First-principles data

| compound | symmetry | system | measured | functional | computed min. direct gap [eV] |
|---|---|---|---|---|---|
| h-ScN | P6₃/mmc, no. 194 | - | ScN (rock-salt, Fm-3m): smallest direct gap = 2.1 eV | GW (G₀W₀@PBE) | 2.140 |
| Ga₄Se₃S | P3m1, no. 156 | +1.2% [112̄0]/[0001] shear strain | - | rev-vdW-DF2 | 0.728 |
| Ta₂NbPO₁₀ | Pmm2, no. 25 | with the lattice vectors of Ta₂NbVO₁₀ | - | PBE0 | 2.895 |
| Ta₂O₅ | I4/mmm, no. 139 | pressure: 6 GPa | Ta2O5 (Amm2) at ambient pressure: band gap = 4.0 eV (powder, diffuse reflectance) | DFT-PBE | 1.775 |